Computed values

When AlPO4 [I-4] (-2.25% biaxial strain in the (001) plane) is calculated with DFT-PBEsol (remark: doubtful), the hole effective mass mh* harmonically averaged over directions is 5.417 m₀.

We ran SevenNet-l3i5 (machine-learned potential) on CoSi2 [I4/mmm] (remark: doubtful: it relaxed to a cell whose proportions differ from the given one's by over 8%) and found that its ΔHf is -0.27 eV/atom. Measurements on CoSi2 (Fm-3m) find a formation enthalpy of -24.6 kcal/mol (298 K).

When GaAlN2 [P3m1] is calculated with MS2, the computed minimum direct band gap is 2.749 eV.

When Ni3Cu [I4/mmm] (+3% uniaxial strain along [110], other dimensions held) is calculated with SevenNet-l3i5 (machine-learned potential), the energy relative to the unstrained structure is 9.381 meV/atom and the uniaxial stress (tension positive) is 8.698 GPa.

When wurtzite AlAs [P63mc] is calculated with WC, the bulk modulus K is 73 GPa. As measured, AlAs (F-43m) has a bulk modulus of 74 GPa (X-ray diffraction in a diamond anvil cell).

We ran HSE06@PBE on MgLi2Si2O6 [R-3] and found that its computed electronic band gap is 5.28 eV.

We ran PBE+U on Sr3InFeO6 [R-3c] and found that its atomic volume is 14.4 Å³ per atom.

When NbPtS4 [P2/m] (at 1 GPa) is calculated with GFN1-xTB (tight binding), the N(E) within ~0.2 eV of EF is 0.878 states/eV per atom.